{"compound": "tetragonal In2 Mg1 S4", "space_group": "P-42m, tetragonal", "system": "lattice fixed to that of MgIn2Se4", "method": "PET-MAD-S 1.6 (machine-learned potential)", "remark": "without LO-TO splitting", "top zone-centre optical mode [cm⁻¹]": 293}
{"compound": "orthorhombic Si9 Sn1", "space_group": "Imm2, orthorhombic", "method": "r2SCAN", "remark": "without LO-TO splitting", "top zone-centre optical mode [cm⁻¹]": 506}
{"compound": "monoclinic Al2 Cs2 P2 S1", "space_group": "C2/m, monoclinic", "system": "biaxially strained by +1% in the (001) plane", "method": "r2SCAN", "lowest zone-center optical phonon frequency (negative if imaginary) [cm⁻¹]": 51.20}
{"compound": "tetragonal Al4 Co1 Ni1", "space_group": "P4/mmm, tetragonal", "method": "PBEsol", "remark": "doubtful", "enthalpy of mixing ΔH_mix from the Fm-3m end members CoAl2 and NiAl2 [meV atom⁻¹]": -2.218}
{"compound": "monoclinic O8 P2 Sr1 Zr1", "space_group": "C2/m, monoclinic", "method": "optB88-vdW", "remark": "doubtful: it includes the strain energy of another functional's geometry", "enthalpy of formation [eV per atom]": -3.06}
{"compound": "tetragonal Al2 Ga2 In3 P7", "space_group": "I-4m2, tetragonal", "system": "lattice fixed to that of In3Ga2Al2As7", "method": "PET-OMAD-S (machine-learned potential)", "remark": "without LO-TO splitting", "top zone-centre optical mode [cm⁻¹]": 391}
{"compound": "MoSi2", "space_group": "P4/mmm", "method": "SevenNet-l3i5 (machine-learned potential)", "enthalpy of formation [eV per atom]": -0.26, "expt.": "MoSi2 (I4/mmm): formation enthalpy = -31.48 kcal/mol, or -0.455 eV/atom (298 K)"}
{"compound": "hexagonal Rh6 V1 W1", "space_group": "P-6m2, hexagonal", "method": "r2SCAN+SOC", "mean atomic volume [Å3/atom]": 13.7}
{"compound": "cubic Hg1 Rb2 Te1", "space_group": "Fm-3m, cubic", "method": "PBEsol", "elastic stiffness c44 [GPa]": 12.32, "Voigt-Reuss-Hill Poisson ratio ν_VRH": 0.256, "vL (polycrystal) [km s⁻¹]": 2.243, "S-wave velocity of the polycrystalline material [km s⁻¹]": 1.285, "Debye characteristic temperature from elastic data [K]": 126.3}
{"compound": "cubic Ag2 Li1 Si1", "space_group": "Fm-3m, cubic", "method": "r2SCAN", "lowest zone-center optical phonon frequency (negative if imaginary) [cm⁻¹]": 96.32}
{"compound": "tetragonal Ga2 Sn1 Te1", "space_group": "I-42d, tetragonal", "method": "HSE06", "mean atomic volume [Å3/atom]": 30.1}
{"compound": "2H-MoTe2", "space_group": "P63/mmc", "system": "-0.5% uniaxial strain along [11-20]", "method": "HSE06", "theoretical lowest direct band-gap energy E_dir [eV]": 1.433, "expt.": "unstrained MoTe2 (P63/mmc): smallest direct gap = 1.06 eV (spectroscopic ellipsometry)"}
{"compound": "Cd3SeTe2", "space_group": "P-3m1", "method": "LDA", "remark": "without LO-TO splitting", "top zone-centre optical mode [cm⁻¹]": 140}
{"compound": "cubic Ga3 Y1", "space_group": "Pm-3m, cubic", "system": "lattice fixed to that of YAl3", "method": "vdW-DF3-opt2", "D(E) averaged from about 0.2 eV below to about 0.2 eV above EF [states/eV per atom]": 0.413, "average Fermi velocity [10⁵ m/s]": 7.461}
{"compound": "W2IrPt", "space_group": "Pmm2", "method": "OFR2", "enthalpy of formation [eV per atom]": -0.29}
{"compound": "tetragonal La1 Mg2 Sr1", "space_group": "P4/mmm, tetragonal", "method": "BLYP", "D(E) averaged from about 0.2 eV below to about 0.2 eV above EF [states/eV per atom]": 0.885, "unscreened plasma energy averaged over polarisation directions [eV]": 3.076, "free-carrier plasma energy in the ab plane [eV]": 3.389, "intraband plasma frequency ωp (E ∥ c) [eV]": 2.325, "ρ × λ (directional average) [10⁻¹⁶ Ω m²]": 20.76, "in-plane ρλ product [10⁻¹⁶ Ω m²]": 17.45}